compound, symmetry, case, theory, result, experiment
Ca3WO6, P21/c, at 3 GPa, HSE06, calculated direct band gap 4.968 eV, -
Na2GaBO4, "I-4, no. 82", -, HSE06, calculated direct band gap 5.894 eV; harmonic average of the effective mass of holes over crystal directions 2.472 m0, -
CaCdPH, P63mc, +1% biaxial strain in the (0001) plane, r²SCAN-L, calculated direct band gap 1.699 eV, -
Pb5TaSb3O15, P3m1, -, BLYP, calculated direct band gap 1.224 eV, -
MoO3, Cmcm, -, HSE06, calculated direct band gap 1.922 eV, "MoO3 (orthorhombic alpha-MoO3, Pnma): smallest direct gap = 3.2 eV (nanostructure, diffuse reflectance spectroscopy)"
Cs2SrBe2F8, R-3m, -, HSE06, calculated direct band gap 9.099 eV, -
Cs2LiCoI6, "P-3m1, no. 164", -, optB86b-vdW, calculated direct band gap 0.874 eV, -
Föppl-structure LiO, -, (10-10)-plane biaxial strain: -3%, PBEsol, calculated direct band gap 2.247 eV, "unstrained LiO (P63/mmc): optical gap = 3.0 eV (powder, 295 K, UV/Vis diffuse reflectance)"
Ga3B3As4Bi2, P3m1, +1.5% uniaxial strain along [11-20], HSE06, calculated direct band gap 0.289 eV, -
SrSnOSe2, "P2_12_12_1, no. 19", -, HSE06, calculated direct band gap 2.578 eV; harmonic average of the effective mass of holes over crystal directions 0.754 m0, -
monoclinic In2Ge2O7, -, "(100) biaxial strain, ε∥ = -3.6%, ε⊥ = 0", PBE0-1/3, calculated direct band gap 5.997 eV, unstrained In2Ge2O7 (C2/m): band gap = 4.43 eV
Sr5Bi2OSe, "P4/mmm, no. 123", -, SG4, calculated direct band gap 0.752 eV, -
Al2TeSe, "P-6m2, no. 187", -, GW (G0W0@r²SCAN), calculated direct band gap 2.647 eV, -
K3InF6, "I4/m, no. 87", -, PBEsol, calculated direct band gap 5.593 eV, -
C10H4F3NO2S, P21/c, at 4 GPa, TASK, calculated direct band gap 3.189 eV, -
Pt2Te2Se3S5, P1, -, r²SCAN+rVV10, calculated direct band gap 0.425 eV, -
Mg2Ge5ZnO8, "P4mm, no. 99", -, HSE06, calculated direct band gap 2.024 eV, -
LuGaB2O6, "R-3, no. 148", (0001)-plane biaxial strain: -1.5%, HSE06, calculated direct band gap 7.124 eV, -
C10H12N4O5S, "P1, no. 1", -, HISS, calculated direct band gap 4.778 eV, -
Cu6TaVTe8, "P-4m2, no. 115", (110)-plane biaxial strain: +3%, PBEsol0, calculated direct band gap 2.327 eV, -
LiAl2TaO6, "R-3, no. 148", -, HSE06, calculated direct band gap 6.114 eV; harmonic average of the effective mass of holes over crystal directions 1.819 m0, -
antifluorite K2SnCl6, -, (001)-plane biaxial strain: -2%, HSE06@PBE, calculated direct band gap 3.639 eV, -
Ac2S2Te, "P-3m1, no. 164", -, CAM-B3LYP, calculated direct band gap 6.066 eV, -
CuGaO2, Pna21, -0.8% uniaxial strain along [001], mBEEF, calculated direct band gap 0.294 eV, "unstrained CuGaO2 (Pna21): band gap = 1.47 eV (powder, diffuse reflectance absorption edge)"